Simulation summary

HSEsol predicts that hcp Ba [P63/mmc] (started as Cmcm) has a calculated VBM–CBM gap of 0.00 eV. In the lab, Ba (Im-3m) shows a band gap of 0 eV (a metal, no gap).